Computed values

HSE06@PBE run on MgZnO2 (P3m1, no. 156), +0.8% biaxial strain in the (0001) plane finished: calculated VBM–CBM gap = 3.30 eV [measured: Mg0.5Zn0.5O (alloy): band gap = 4.5 eV (film)]
r2SCAN+rVV10 run on Ge2Sb2Se5 (P-3m1) finished: calculated VBM–CBM gap = 0.22 eV
BLYP run on MnAl (Pm-3m, no. 221) finished: calculated VBM–CBM gap = 0.00 eV
DFT-r2SCAN run on GaBP2 (P-4m2, no. 115), on the lattice of AlBP2 finished: calculated VBM–CBM gap = 0.62 eV
PW91 run on RuRhCo2 (P3m1, no. 156), +1.5% biaxial strain in the (0001) plane finished: calculated VBM–CBM gap = 0.00 eV
HSE06@PBE run on CsNaF2 (R-3m, no. 166), +1% biaxial strain in the (0001) plane finished: calculated VBM–CBM gap = 7.46 eV
DFT-PBE run on Pb6SeTe5 (C2/m, no. 12) finished: calculated VBM–CBM gap = 0.74 eV
DFT-PBE run on cubic perovskite CsCaF3 (Pm-3m), +1% biaxial strain in the (001) plane finished: calculated VBM–CBM gap = 6.79 eV
HSE06@PBE run on CSi5N8 (I-4, no. 82), -1.5% uniaxial strain along [001] finished: calculated VBM–CBM gap = 3.70 eV
DFT-HSE06 run on SbB5N6 (P-6m2, no. 187) finished: calculated VBM–CBM gap = 0.00 eV
DFT-r2SCAN run on PdCoOSe (R3m, no. 160), +0.75% uniaxial strain along [0001] finished: calculated VBM–CBM gap = 0.00 eV
SCAN run on face-centered cubic Zn finished: calculated VBM–CBM gap = 0.00 eV [measured: Zn (P63/mmc): band gap = 0 eV (a metal, no gap)]
RPBE run on HfGeO4 (Cmmm, no. 65) finished: calculated VBM–CBM gap = 1.64 eV
DFT-HSE06 run on LaYSc2O6 (P-3m1, no. 164) finished: calculated VBM–CBM gap = 4.92 eV
DFT-PBE run on ReSeS, nanosheet, on the lattice of TaSeS finished: calculated VBM–CBM gap = 0.00 eV
HSE06@PBE run on Al4N3F3 (C2) finished: calculated VBM–CBM gap = 4.48 eV
DFT-PBE run on Zn6TeSe5 (R32, no. 155), on the lattice of Mn6TeSe5 finished: calculated VBM–CBM gap = 0.00 eV
PW91 run on LaLuCO (R3m, no. 160), -1.5% uniaxial strain along [0001] finished: calculated VBM–CBM gap = 0.00 eV
B3LYP run on RbOH (P21/m, no. 11) finished: calculated VBM–CBM gap = 4.88 eV
DFT-PBEsol run on Ga3AlO6 (Cm, no. 8), -2% uniaxial strain along [001] finished: calculated VBM–CBM gap = 2.67 eV [measured: Al0.5Ga1.5O3 (alloy, monoclinic beta, C2/m): band gap = 5.15 eV (film, XPS energy loss onset)]
DFT-HSE06 run on Cs2AgInI6 (Fm-3m, no. 225) finished: calculated VBM–CBM gap = 0.19 eV
PBE0 run on MgZn2S3 (P3m1, no. 156), +3% biaxial strain in the (0001) plane finished: calculated VBM–CBM gap = 4.12 eV
HSE06@PBE run on KYSn2O6 (Amm2, no. 38), started as Amm2 finished: calculated VBM–CBM gap = 3.19 eV
GW (G0W0 from PBE) run on alpha-KBH4 (F-43m, no. 216), +2% uniaxial strain along [110] finished: calculated VBM–CBM gap = 9.45 eV